Formula	Symmetry	System	Functional	Volume [Å³ per atom]	experimental value
Sn2GePb2	#44	-	r²SCAN+rVV10	35	-
Pd6GeSi2	#189	-	MACE-MPA-0 (machine-learned potential)	15	-
InGaAsSb	R3m	+3% biaxial strain in the (10-10) plane	MACE-MPA-0 (machine-learned potential)	31	-
PdSi	#221	-	PET-OMAD-S (machine-learned potential)	14	PdSi (Pnma): volume = 14.65 Å³/atom (diffraction)
LaCo2Ge2	#139	-	SCAN	17	-
Cs4CdNi3F12	#166	-	PBEsol	16	volume = 16.70 Å³/atom (diffraction)
CdZnTe2	#156	-	PBE	33	-
alpha-Sr3P2O8	R-3m	-	PET-MAD-S 1.6 (machine-learned potential)	13	volume = 12.76 Å³/atom (300 K, diffraction)
Ga5PAs4	#82	biaxial ε_∥ = +1.5%, (001) plane	PET-OMat-S (machine-learned potential)	24	-
TlTi5S8	#12	biaxial ε_∥ = +1.2%, (001) plane	r2SCAN	19	-
Ge4Si	Imma	-3% biaxial strain in the (010) plane	PBE	22	-
MnN2O6	#205	under uniaxial strain of +1% in the [111] direction	PBEsol	12	unstrained MnN2O6 (Pa-3): volume = 11.85 Å³/atom (diffraction)
Ca2OsH6	Fm-3m	+1% biaxial strain in the (110) plane	r2SCAN	11	-
YLuF6	#10	-	PET-MAD-S 1.6 (machine-learned potential)	14	-
gray tin (Sn)	-	biaxial ε_∥ = -1%, (001) plane	MACE-MPA-0 (machine-learned potential)	36	unstrained Sn (Fd-3m): volume = 34.19 Å³/atom (diffraction)
HfSSe	#156	biaxial ε_∥ = -1.5%, (0001) plane	r²SCAN+D3(BJ)	23	-
cubic PbZrO3	Pm-3m	-	PBE+U	15	PbZrO3 (Pbam): volume = 14.27 Å³/atom (100 K, diffraction)
GaAl2Sb3	P3m1	-	PBE	30	-
RbAg4In6	#187	at 8 gigapascals	PET-OMat-S (machine-learned potential)	22	-
Ge2C3	R-3m	-	GFN1-xTB (tight binding)	11	-
TlInS3	#160	-	PBE+D3(BJ)	22	-
Zr3TiN4	#47	biaxial ε_∥ = -0.8%, (010) plane	PBE	11	-
Os4GeSi3	#146	-	LDA	13	-
SrFe2HfO6	R32	-	SevenNet-0 (machine-learned potential)	12	-
IrCo3GeSi3	#146	at 3 gigapascals	PBEsol	11	-
CaZrPd4P4	C2/m	-1% biaxial strain in the (100) plane	PBE	16	-
CuAc4HgGe2	R-3m	-	PET-OMat-S (machine-learned potential)	30	-
Pt3PdGeSi3	Pm	-	LDA	15	-
Bi4Ge	#139	-	PBE	30	-
rock-salt GeC	Fm-3m	-	PBEsol	10	-
NaCl-type BaSe	-	at 1 gigapascals	vdW-DF2	38	BaSe (Fm-3m) at ambient pressure: volume = 35.94 Å³/atom (diffraction)
Cu7Al	#166	biaxial ε_∥ = -1.6%, (11-20) plane	PET-MAD-S 1.6 (machine-learned potential)	12	-